DFT results

| Compound | Space group | System | Theory | Remark | Result | expt. |
|---|---|---|---|---|---|---|
| cubic AgAu4Pd | F-43m | - | MS-B86bl | doubtful: it includes the strain energy of another functional's geometry | formation energy 0.11 eV/atom | - |
| tetragonal Ga4Hg3Sr2Zn | P-4m2 | - | HSE06 | - | volume 23.2 Å³/atom | - |
| rhombohedral As7B3Ga4 | R3 | - | DD-r2SCANH | - | computed band gap 1.77 eV | - |
| rhombohedral gallium monosulfide | R-3m | (10-10) biaxial strain, ε = +2% | HSE06+D3 | - | volume 22.8 Å³/atom | unstrained GaS (P63/mmc): volume = 21.57 Å³/atom (diffraction) |